First-principles data

[PET-OMat-S (machine-learned potential)] ZrAl2Si (space group I4/mmm): V/N = 16.8 Å3/atom
[PBEsol] NpH3 (space group P-3m1), Y substituting for Np, 1 in 12: a-axis lattice constant = 3.623 Å, unit cell dimension c = 6.482 Å, mean dopant-site bond length (CN = 11) = 2.267 Å, ΔV/V (per-atom volumes) = 0.359 %
[WC] (11-20) InAl4P3Sb2 surface (space group R3m), 6.2 Å slab: valence band maximum below the vacuum level = 5.01 eV
[PBEsol] Ti2Pd2Sn (space group R-3m): density of electronic states g(E) within roughly 0.2 eV on either side of the Fermi level = 0.979 states/eV per atom, DOS spin polarization near EF = 28.26 %, Hill shear modulus = 27.35 GPa, E_VRH = 77.35 GPa, elastic stiffness constant C11 = 238.1 GPa, elastic stiffness constant C12 = 126.3 GPa
[r²SCAN] LaCr2P2 (space group I4/mmm) (remark: doubtful): V/N = 17.8 Å3/atom
[PBEsol] Pt11Al5 (space group P2/m), V(Pt) (q = 0) defect (site 1 of 7), supercell of 32 atoms: density of electronic states g(E) within roughly 0.4 eV on either side of the Fermi level = 0.370 states/eV per atom
[LDA] tetragonal Pb3O4, P(O) defect (site 1 of 2), substituted fraction x = 1/16: total spin magnetic moment of the cell = 1 Bohr magnetons, largest atomic spin magnetic moment = 0.525 Bohr magnetons
[r²SCAN] In8Bi4SeS3 (space group C222) (remark: doubtful: the cell and its end members may not have kept one structure): mixing enthalpy with respect to I41/amd In2BiSe and I41/amd In2BiS = 1.478 meV atom⁻¹
[HSE06] Th3N4 (space group R-3m): theoretical widest band gap in the vicinity of the Fermi level = 2.419 eV, theoretical E_gap (HOMO-LUMO) = 2.419 eV; vs observed: band gap = 1.7 eV
[HSE06] GeSi5 (space group Pmn21), (100) surface, 7.7 Å film, hydrogen-capped: valence band maximum below the vacuum level = 5.06 eV
[r²SCAN] Zr3TiV6Ir2 (space group R3m): bulk modulus B = 190 GPa
[r²SCAN] Ni4Zn (space group I4/m), (110) surface, 11.8 Å film: density of electronic states g(E) within roughly 0.2 eV on either side of the Fermi level = 0.935 states/eV per atom, DOS spin polarization near EF = -65.04 %, largest atomic spin magnetic moment = 0.741 Bohr magnetons
[r2SCAN+rVV10] Sn2Pt2SSe7 (space group Cm), atomically thin sheet, 1L: cleavage energy = 0.32 J/m2
[TPSS] BaAuSbTe3 (space group P21/m): theoretical widest band gap in the vicinity of the Fermi level = 0.266 eV, theoretical E_gap (HOMO-LUMO) = 0.266 eV
[PET-OMat-S (machine-learned potential)] NbCo3C4 (space group Pm-3m): Hill shear modulus = 105.1 GPa, E_VRH = 277.3 GPa, ω_max(Γ) of the simulation cell = 753.2 cm-1, Poisson's ratio (Hill) = 0.319, polycrystalline longitudinal sound velocity = 7.406 km/s, transverse elastic wave velocity in the polycrystal = 3.815 km/s
[SevenNet-0 (machine-learned potential)] YCu2O4 (space group I41/a), Lu(Y) defect, substituted fraction x = 1/4: energy of substitution = -0.19 eV
[MACE-MPA-0 (machine-learned potential)] CuAu3Li16 (space group I4/m): Debye characteristic temperature from elastic data = 217.9 K
[r2SCAN+rVV10] Ti6V2CN3 (space group Cm), Sn(Ti) defect (site 1 of 6), substituted fraction x = 1/18: density of electronic states g(E) within roughly 0.4 eV on either side of the Fermi level = 0.603 states/eV per atom
[PBEsol] Rb2SnAs2 (space group Ibam), Ge(As) defect, substituted fraction x = 1/12: total spin magnetic moment of the cell = 1 Bohr magnetons, largest atomic spin magnetic moment = 0.311 Bohr magnetons
[HSE12s] Na2TiO3 (space group C2/c), (001) surface, 7.5 Å film: CBM depth below vacuum = 1.22 eV
[MS0] Ti4MoRh11 (space group P4/mmm), middle dopant pair (remark: doubtful: it includes the strain energy of another functional's geometry): pair interaction energy E_int (negative values indicate attraction) = 0.090 eV
[LDA] Ga4TeSe3 (space group Pmn21), Bi(Te) defect, substituted fraction x = 1/4 (remark: doubtful: it includes the strain energy of another functional's geometry): energy of substitution = 1.27 eV
[r²SCAN] Ru5Pt4 (space group I4/mmm), Fe(Pt) defect, substituted fraction x = 1/12: a-axis lattice constant = 8.159 Å, unit cell dimension c = 3.833 Å, mean dopant-site bond length (CN = 12) = 2.709 Å, ΔV/V (per-atom volumes) = -0.612 %
[HISS] MnGa2S2Se2 (space group P1), S(i) (q = 0) defect, supercell of 35 atoms: theoretical widest band gap in the vicinity of the Fermi level = 2.884 eV, theoretical E_gap (HOMO-LUMO) = 2.884 eV, total spin magnetic moment of the cell = 25 Bohr magnetons, largest atomic spin magnetic moment = 4.567 Bohr magnetons
[vdW-DF3-opt1] Si4CSnGe2 (space group Cm): density of electronic states g(E) within roughly 0.4 eV on either side of the Fermi level = 0.162 states/eV per atom
[HSE06] rutile TiO2 (space group P42/mnm), Br substituting for O, 1 in 32 (remark: doubtful: the cell isn't fully relaxed): theoretical widest band gap in the vicinity of the Fermi level = 2.148 eV, theoretical E_gap (HOMO-LUMO) = 1.112 eV, total spin magnetic moment of the cell = 1 Bohr magnetons, largest atomic spin magnetic moment = 0.691 Bohr magnetons; vs observed: undoped TiO2 (rutile, P42/mnm): band gap = 3.03 eV (single crystal, at low temperature, 2pxy exciton peak at same energy, photoabsorption)
[LDA] (10-10) V2Mo3Cr4 surface (space group P-3m1), 14.5 Å slab (remark: doubtful: it includes the strain energy of another functional's geometry): surface energy σ = 3.62 J/m2
[r2SCAN+D3(BJ)] Cu2ZnI4 (space group P-42m), neutral Cu interstitial, 28-atom cell: total spin magnetic moment of the cell = 1 Bohr magnetons, largest atomic spin magnetic moment = 0.150 Bohr magnetons
[r²SCAN] (100) GaAl4As2Sb3 surface (space group I-4m2), 8.4 Å slab: surface energy σ = 0.66 J/m2
[r²SCAN] Fe5Co (space group P-3m1), Zn(Co) defect, x_Zn = 25% (remark: doubtful: the cells may be in different spin or electronic states, so their differences needn't come from the stated change): mean dopant-site bond length (CN = 12) = 2.588 Å
[optPBE-vdW] (11-20) Ta2NbWC3 surface (space group R3m), 6.2 Å slab: vacuum work function = 4.22 eV
[r²SCAN] VRh3 (space group Pm-3m), Si substituting for V, 1 in 8: energy of substitution = -0.11 eV